First-principles data

We ran DFT-PBEsol on hexagonal InN ((11-20) in-plane biaxial strain of -2.4%) and found that its cell length a is 3.497 Å, its unit-cell edge length c is 5.579 Å, its mass density is 7.077 g/cm³, its nearest-neighbor distance averaged over all atoms is 2.140 Å, its minimum first-shell distance around In is 2.140 Å and its first-shell In bond distance (max.) is 2.147 Å. Experimentally, unstrained InN (P63mc) has a = 3.53, c = 5.69 Å and a density of 6.81 g/cm³ (298 K).

We ran DFT-PBEsol on Sc5AlN6 (P2/m) (-1% uniaxial strain along [001]) and found that its cell length a is 5.423 Å, its b is 3.126 Å, its unit-cell edge length c is 7.562 Å, its mass density is 4.350 g/cm³, its nearest-neighbor distance averaged over all atoms is 2.181 Å and its minimum first-shell distance around N is 2.132 Å.

We ran DFT-PBEsol on Zr6Co7Al16 (Fm-3m) and found that its cell length a is 11.94 Å, its mass density is 5.435 g/cm³, its nearest-neighbor distance averaged over all atoms is 2.516 Å, its minimum first-shell distance around Zr is 2.807 Å and its first-shell Zr bond distance (max.) is 3.275 Å.

When TaSn3Se8 (tantalum tin selenide) (P2/m) ((010) in-plane biaxial strain of -0.5%) is calculated with r2SCAN+D3(BJ), the cell length a is 6.157 Å, the b is 3.733 Å, the unit-cell edge length c is 13.36 Å, the mass density is 6.319 g/cm³, the nearest-neighbor distance averaged over all atoms is 2.648 Å and the minimum first-shell distance around Sn is 2.686 Å.

We ran DFT-PBE on NaCo5O3F5 (Cm) (-1.5% uniaxial strain parallel to [010]) (remark: not the ground state) and found that its cell length a is 10.63 Å, its b is 5.903 Å, its unit-cell edge length c is 6.260 Å, its mass density is 4.678 g/cm³, its nearest-neighbor distance averaged over all atoms is 1.976 Å and its minimum first-shell distance around O is 1.842 Å.

When O1-NiO2 (P-3m1) ((0001) in-plane biaxial strain of +0.5%) is calculated with PBE+D3(BJ), the cell length a is 2.832 Å, the unit-cell edge length c is 4.374 Å, the mass density is 4.956 g/cm³, the nearest-neighbor distance averaged over all atoms is 1.885 Å, the minimum first-shell distance around Ni is 1.885 Å and the first-shell Ni bond distance (max.) is 1.885 Å.

We ran DFT-PBEsol on AuAg3 (R-3m) and found that its cell length a is 2.873 Å, its unit-cell edge length c is 28.04 Å, its mass density is 12.94 g/cm³, its nearest-neighbor distance averaged over all atoms is 2.858 Å and its shortest interatomic distance involving Au is 2.873 Å.

We ran DFT-PBE on W2TiVO8 (tungsten titanium vanadium oxide) (Pmmm) ((001) in-plane biaxial strain of +1.5%) (remark: doubtful) and found that its cell length a is 2.867 Å, its b is 6.796 Å, its unit-cell edge length c is 6.853 Å, its mass density is 7.393 g/cm³, its nearest-neighbor distance averaged over all atoms is 1.989 Å and its minimum first-shell distance around Ti is 2.001 Å.

We ran DFT-PBE on Zr3TiS8 (zirconium titanium sulfide) (Amm2) (external pressure of 1.5 GPa) and found that its cell length a is 4.299 Å, its b is 8.775 Å, its unit-cell edge length c is 12.60 Å, its mass density is 4.040 g/cm³, its nearest-neighbor distance averaged over all atoms is 2.507 Å and its minimum first-shell distance around Ti is 2.431 Å.

We ran DFT-PBE on PdCrO2 (C2/m) (-1.5% uniaxial strain along [010]) and found that its cell length a is 5.023 Å, its b is 2.932 Å, its unit-cell edge length c is 6.341 Å, its mass density is 7.007 g/cm³, its nearest-neighbor distance averaged over all atoms is 1.987 Å and its minimum first-shell distance around Cr is 1.974 Å.

We ran DFT-PBEsol on the Zr-Al compound Zr2Al (I4/mcm) ((001) in-plane biaxial strain of -0.8%) and found that its cell length a is 6.731 Å, its unit-cell edge length c is 5.375 Å, its mass density is 5.712 g/cm³, its nearest-neighbor distance averaged over all atoms is 2.812 Å, its minimum first-shell distance around Zr is 2.875 Å and its first-shell Zr bond distance (max.) is 3.620 Å. In experiments on unstrained Zr2Al (I4/mcm), a = 6.854, c = 5.501 Å (powder, X-ray diffraction). In experiments on unstrained Zr2Al (phase not stated), the density is 5.654 g/cm³ (X-ray density).

When KCdSb (potassium cadmium antimonide) (P4/nmm) (+1.5% uniaxial strain parallel to [110]) is calculated with DFT-r2SCAN, the cell length a is 4.854 Å, the unit-cell edge length c is 8.246 Å, the mass density is 4.672 g/cm³, the nearest-neighbor distance averaged over all atoms is 3.176 Å, the minimum first-shell distance around Sb is 2.980 Å and the first-shell Sb bond distance (max.) is 2.980 Å. Experimentally, unstrained KCdSb (tetragonal, P4/nmm) has a = 4.778, c = 8.277 Å (powder XRD).

We ran DFT-PBEsol on LaYAl2O6 (lanthanum yttrium aluminum oxide) (Fm-3m) and found that its cell length a is 7.453 Å, its mass density is 6.061 g/cm³ and its nearest-neighbor distance averaged over all atoms is 2.018 Å.

When CoPd2NiGe4 (Pm) (at 6 GPa) is calculated with DFT (LDA), the cell length a is 5.462 Å, the b is 3.350 Å, the unit-cell edge length c is 5.926 Å, the mass density is 9.509 g/cm³, the nearest-neighbor distance averaged over all atoms is 2.349 Å and the minimum first-shell distance around Co is 2.335 Å.

We ran DFT (LDA) on Pb3HfTi2O9 (lead hafnium titanium oxide) (Cmmm) and found that its cell length a is 5.586 Å, its b is 16.75 Å, its unit-cell edge length c is 3.975 Å, its mass density is 9.284 g/cm³ and its nearest-neighbor distance averaged over all atoms is 2.076 Å.

When alpha-Ti (P63/mmc) (+1.5% uniaxial strain parallel to [1-100]) is calculated with DFT-PBE, the cell length a is 2.967 Å, the unit-cell edge length c is 4.635 Å, the mass density is 4.545 g/cm³, the nearest-neighbor distance averaged over all atoms is 2.865 Å, the minimum first-shell distance around Ti is 2.865 Å and the first-shell Ti bond distance (max.) is 2.967 Å. In experiments on unstrained Ti (P63/mmc), the density is 4.5 g/cm³ (298 K). In experiments on unstrained Ti (α (hcp), P63/mmc), a = 2.95, c = 4.681 Å (XRD).

We ran DFT-PBE on ZrTaCN (R3m) ((0001) in-plane biaxial strain of +3%) and found that its cell length a is 3.305 Å, its unit-cell edge length c is 15.48 Å, its mass density is 10.15 g/cm³, its nearest-neighbor distance averaged over all atoms is 2.274 Å, its minimum first-shell distance around Zr is 2.323 Å and its first-shell Zr bond distance (max.) is 2.360 Å.

We ran DFT-PBEsol on MnCo6Pt (P4/mmm) (-1% uniaxial strain along [110]) (remark: doubtful) and found that its cell length a is 3.511 Å, its unit-cell edge length c is 7.091 Å, its mass density is 11.47 g/cm³, its nearest-neighbor distance averaged over all atoms is 2.450 Å, its minimum first-shell distance around Mn is 2.443 Å and its first-shell Mn bond distance (max.) is 2.494 Å.

When the Pd-Ni-In compound PdNi6In5 (Imm2) is calculated with DFT-PBEsol, the cell length a is 5.112 Å, the b is 8.634 Å, the unit-cell edge length c is 8.881 Å, the mass density is 8.749 g/cm³, the nearest-neighbor distance averaged over all atoms is 2.555 Å and the minimum first-shell distance around Ni is 2.526 Å.

We ran DFT-PBE on Cu2GaAlO4 (copper gallium aluminum oxide) (P2/m) (external pressure of 10 GPa) and found that its cell length a is 4.999 Å, its b is 2.877 Å, its unit-cell edge length c is 5.927 Å, its mass density is 5.840 g/cm³, its nearest-neighbor distance averaged over all atoms is 1.870 Å and its minimum first-shell distance around O is 1.846 Å.

We ran DFT-PBEsol on KYOS (Pmm2) and found that its cell length a is 3.726 Å, its b is 4.285 Å, its unit-cell edge length c is 6.558 Å, its mass density is 2.792 g/cm³ and its nearest-neighbor distance averaged over all atoms is 2.402 Å.

We ran DFT-PBEsol on a freestanding sheet of ZrSnSe4 (zirconium tin selenide) (uniaxial ΔL/L_0 = +2% along the in-plane direction orthogonal to a shortest lattice vector) and found that its cell length a is 3.694 Å, its b is 6.833 Å, its nearest-neighbor distance averaged over all atoms is 2.684 Å, its distance between the outermost atomic planes is 3.173 Å, its minimum first-shell distance around Zr is 2.674 Å and its first-shell Zr bond distance (max.) is 2.733 Å.

When Sr2MnAl3O8 (strontium manganese aluminum oxide) (P21) is calculated with PBE+U, the cell length a is 5.376 Å, the b is 8.881 Å, the unit-cell edge length c is 8.395 Å and the angle β between the conventional lattice vectors a and c is 92.80 deg.

We ran DFT-r2SCAN on Cd3ZnSe4 (cadmium zinc selenide) (Pm) (+2.4% uniaxial strain parallel to [100]) and found that its cell length a is 7.131 Å, its b is 4.209 Å, its unit-cell edge length c is 7.335 Å, its mass density is 5.418 g/cm³, its nearest-neighbor distance averaged over all atoms is 2.566 Å and its minimum first-shell distance around Zn is 2.472 Å.